Ga₂SiSe in I4̄2d; PBEsol+D3; transverse speed of sound in a polycrystal: 2.743 km/s; elastic Debye temperature: 320.6 K
RhBaO₃ in P6₃/mmc; WC; formation energy: -1.68 eV per atom
Mg2Ge3ZnS6 in P2/m; LDA; computed band gap: 0.00 eV
Ir3Cu2Zn3 in Immm; SevenNet-l3i5 (machine-learned potential); lowest optical phonon at the zone centre (negative if imaginary): 42.73 cm⁻¹
NaYbSe2 in P63/mmc; PBEsol; density: 6.009 g/cm³; mean distance to the nearest neighbour: 2.853 Å; lattice constant a: 4.006 Å; lattice constant c: 14.08 Å; mean distance from the Na site to its 6 nearest neighbours: 3.024 Å
ZrSrTeO₆ in P312; r2SCAN; hole mass (harmonic mean over directions): 5.276 m_e; shear modulus (Hill average): 44.64 GPa; Young's modulus (Hill average): 115.9 GPa; elastic constant C11: 220.6 GPa; elastic constant C12: 113.5 GPa
Ga₂Pd₃Ni₃ in Pmmm; MACE-MPA-0 (machine-learned potential); lowest optical phonon at the zone centre (negative if imaginary): 85.47 cm⁻¹
CaSbAsO6 in P312; MACE-MPA-0 (machine-learned potential); volume: 12.9 Å³ per atom
Ba3Zn4Ge2 in C2/m; PET-MAD-S 1.6 (machine-learned potential) (remark: without LO-TO splitting); highest zone-center phonon frequency: 175 cm⁻¹
B3 MgS; MS1; volume: 22.8 Å³ per atom [experiment: MgS (Fm-3m): volume 17.61 Å³/atom (diffraction)]
Cd2Zn2Se3Te in C2, +1% biaxial strain in the (001) plane, other dimensions held; evGW0@r2SCAN; computed smallest direct gap: 1.719 eV
AgLiF₂ in Pmma; vdW-DF3-opt2; volume: 13.3 Å³ per atom
SnTe2 in P63mc; r2SCAN+D3(BJ) (remark: doubtful); density of states within about 0.2 eV of the Fermi level: 0.331 states/eV per atom
NiAu₂Cr in I4̄m2, at the lattice parameters of CrPt₂Ni; TASK; density of states within about 0.4 eV of the Fermi level: 0.727 states/eV per atom; largest spin moment on one atom: 3.739 μB
Co₅Ti₃ in Cmmm, uniaxial strain ε = +0.5% along [001]; r2SCAN; density of states within about 0.2 eV of the Fermi level: 0.549 states/eV per atom; spin polarisation near the Fermi level: 4.74 %; largest spin moment on one atom: 1.242 μB
HfTiO4 in Pm; MACE-MPA-0 (machine-learned potential); volume: 10.5 Å³ per atom